{"formula": "Ca1 In2 Se4", "sg": "I-42m", "xc": "PBE+D3(BJ)", "remark": "doubtful: it includes the strain energy of another functional's geometry", "formation energy [eV/atom]": -0.83}
{"formula": "low quartz (silicon dioxide)", "case": "(0001) in-plane biaxial strain of -1%", "xc": "GGA-PBEsol", "volume [Å³/atom]": 12.6, "experiment": "unstrained SiO2 (P3221): volume 12.58 Å³/atom (298 K, diffraction)"}
{"formula": "RbFe2Bi2", "sg": "I4/mmm", "case": "spins alternating (110) planes", "xc": "PW91", "remark": "doubtful: it includes the strain energy of another functional's geometry", "energy relative to the ferromagnetic start [meV per Fe atom]": 166.6}
{"formula": "stannite-type CuZn2InSe4", "case": "pressure: 2 GPa", "xc": "HSE06", "calculated smallest direct gap [eV]": 1.405}
{"formula": "As1 B2 In1 Sb2", "sg": "I-4m2", "xc": "PET-MAD-S 1.6 (machine-learned potential)", "volume [Å³/atom]": 22.0}
{"formula": "Ga4 Mn1 O8 Sr1", "sg": "Imm2", "xc": "PBE+U", "largest spin moment on one atom [μB]": 4.660}
{"formula": "Si4 Ti1 W1", "sg": "Amm2", "xc": "r²SCAN", "volume [Å³/atom]": 13.9}
{"formula": "Gd2PtNiP2", "sg": "Pmc21", "xc": "PBE+U", "magnetic moment [μB/atom]": 2.40}
{"formula": "Cd4 S1 Te3", "sg": "Pmm2", "xc": "PBEsol+D3", "bulk modulus [GPa]": 50}
{"formula": "Pd5 Se1 Zn1", "sg": "P4/mmm", "case": "same cell size and shape as Pd5CdSe", "xc": "MACE-MPA-0 (machine-learned potential)", "remark": "without LO-TO splitting", "highest zone-center phonon [cm-1]": 160}
{"formula": "Ge3 Ni3 Ru1 Si1", "sg": "Pm", "case": "(001) in-plane biaxial strain of -1.2%", "xc": "r2SCAN+rVV10", "density of states within about 0.2 eV of the Fermi level [states/eV per atom]": 0.225}
{"formula": "Al1 Bi1 O3", "sg": "R-3c", "xc": "GGA-PBE", "formation energy [eV/atom]": -2.02}
{"formula": "Al4 As1 P3", "sg": "Amm2", "case": "uniaxially strained by +2.4% along [010]", "xc": "GGA-PBEsol", "remark": "without LO-TO splitting", "highest zone-center phonon [cm-1]": 423}
{"formula": "In4 S1 Se1 Te2", "sg": "Fmm2", "case": "pressure: 1 GPa", "xc": "PET-OMAD-S (machine-learned potential)", "volume [Å³/atom]": 27.3}
{"formula": "In1 Li2 O4 Y1", "sg": "I-4m2", "xc": "r²SCAN", "lowest optical phonon at the zone centre (negative if imaginary) [cm⁻¹]": 41.70}
{"formula": "Ag1 Al3 Cu3 Pt5", "sg": "P2/m", "case": "(100) in-plane biaxial strain of -3%", "xc": "GGA-PBEsol", "volume [Å³/atom]": 13.4}
{"formula": "S1 Se1 W1", "sg": "R3m", "case": "(0001) in-plane biaxial strain of +1.5%", "xc": "GFN1-xTB (tight binding)", "volume [Å³/atom]": 18.0}
{"formula": "O8 Ti3 Zr1", "sg": "Pmmm", "xc": "r²SCAN", "hole mass (harmonic mean over directions) [m_e]": 2.197}
{"formula": "Al1 Nb1 O6 Ti1", "sg": "P4_2nm", "case": "uniaxially strained by +1% along [110]", "xc": "MACE-MPA-0 (machine-learned potential)", "volume [Å³/atom]": 10.7}
{"formula": "Cd3 Se1 Te2", "sg": "P6_3mc", "xc": "GGA-PBE", "formation energy [eV/atom]": -0.49}
{"formula": "InGaAlP3", "sg": "Imm2", "case": "+3% biaxial strain in the (001) plane", "xc": "GGA-PBE", "longest distance from Al to its first shell of neighbours [Å]": 2.426, "strain normal to the (001) plane [%]": -2.954}
{"formula": "Ca1 O6 Sn2 Sr1", "sg": "P4/mmm", "xc": "RPBE", "remark": "doubtful: it includes the strain energy of another functional's geometry", "formation energy [eV/atom]": -1.87}
{"formula": "elemental selenium", "sg": "P3_121", "case": "(0001) in-plane biaxial strain of +1.5%", "xc": "PBEsol+D3(BJ)", "energy relative to the unstrained cell [meV/atom]": 0.968, "mean in-plane stress, positive in tension [GPa]": 0.703}
{"formula": "Al4 Cu1 Ni1", "sg": "P4/mmm", "xc": "MACE-MPA-0 (machine-learned potential)", "remark": "without LO-TO splitting", "highest zone-center phonon [cm-1]": 361}